DD-r2SCANH gives TlTaF6 in R-3m, No. 166 an onset of strong absorption (10 per μm) of 9.720 eV, a reflectance at 589 nm of 4.023 %, a refractive index at 589 nm of 1.502, an extinction coefficient at 589 nm of 0.000, a refractive index at 193 nm of 1.608 and an extinction coefficient at 193 nm of 0.000. When Pb4Sb6S13 (P1) at ambient pressure is measured, the volume is 25.01 Å³/atom (diffraction). r2SCAN+rVV10 gives Pb4Sb6S13 in P1 (at 1 GPa) a volume of 24 Å³/atom. GAM predicts that Hf5C4As in Immm, No. 71 has a formation energy of -0.2 eV/atom. r2SCAN+D3(BJ) gives Ba2Ag2ZnO2Se2 in I4/mmm, No. 139 (remark: doubtful) a mean electronic relative permittivity of 6.561 and a long-wavelength refractive index (mean over directions) of 2.562. DFT (PBEsol) gives GaAl5As4Sb2 in P3m1, No. 156 a volume of 25 Å³/atom. Measurements on unstrained H8NC3Cl (P21/c) find a volume of 9.42 Å³/atom (296 K, diffraction). r2SCAN meta-GGA gives H8NC3Cl in P21/c, No. 14 (under uniaxial strain of +2.4% in the [010] direction) a volume of 10 Å³/atom. mBEEF predicts that Ni2AuCu6Sn3 in Imm2, No. 44 (at a pressure of 20 GPa) has a density of states within about 0.4 eV of the Fermi level of 0.349 states/eV per atom. DFT (PBEsol) predicts that In3B2NAs4 in Imm2, No. 44 has a volume of 19 Å³/atom. r2SCAN meta-GGA predicts that NaCl-type neptunium monophosphide has a net magnetic moment of 1.9 μB/atom. MS0 predicts that CsRbPdC2 in P3m1, No. 156 (remark: doubtful) has a hole mass (harmonic mean over directions) of 0.603 m_e. r2SCAN meta-GGA gives Sr4AuZn3 in Pmm2, No. 25 (biaxially strained by -1% in the (001) plane) a lattice constant a of 4.528 Å, a lattice constant b of 4.533 Å, a lattice constant c of 11.93 Å, a density of 5.042 g/cm³, a mean distance to the nearest neighbour of 2.975 Å and a shortest distance from Au to its first shell of neighbours of 2.686 Å. r2SCAN meta-GGA gives Sc5Zn4Al in P4/mmm, No. 123 a lattice constant a of 3.333 Å, a lattice constant c of 16.77 Å, a density of 4.576 g/cm³ and a mean distance to the nearest neighbour of 2.884 Å.